DFT results

When SnPb3C2Ge2 (No. 25) is calculated with MACE-MPA-0 (machine-learned potential), the atomic volume is 24.3 Å^3/atom.
When wurtzite mercury(II) telluride is calculated with DFT-PBEsol, the elastic modulus C44 is 11.04 GPa, the ν (Hill average) is 0.359, the polycrystalline longitudinal sound velocity is 2.773 km s⁻¹, the transverse acoustic velocity vT in polycrystalline form is 1.301 km s⁻¹ and the Debye temperature from elastic constants is 133.6 K. Experimentally, HgTe (F-43m) has a Poisson's ratio of 0.344 (isotropic average of measured elastic constants) and a longitudinal speed of sound of 2.76 km/s (298 K). Experimentally, HgTe (zincblende, F-43m) has a Debye temperature of 148 K (calorimetric, low-temperature limit).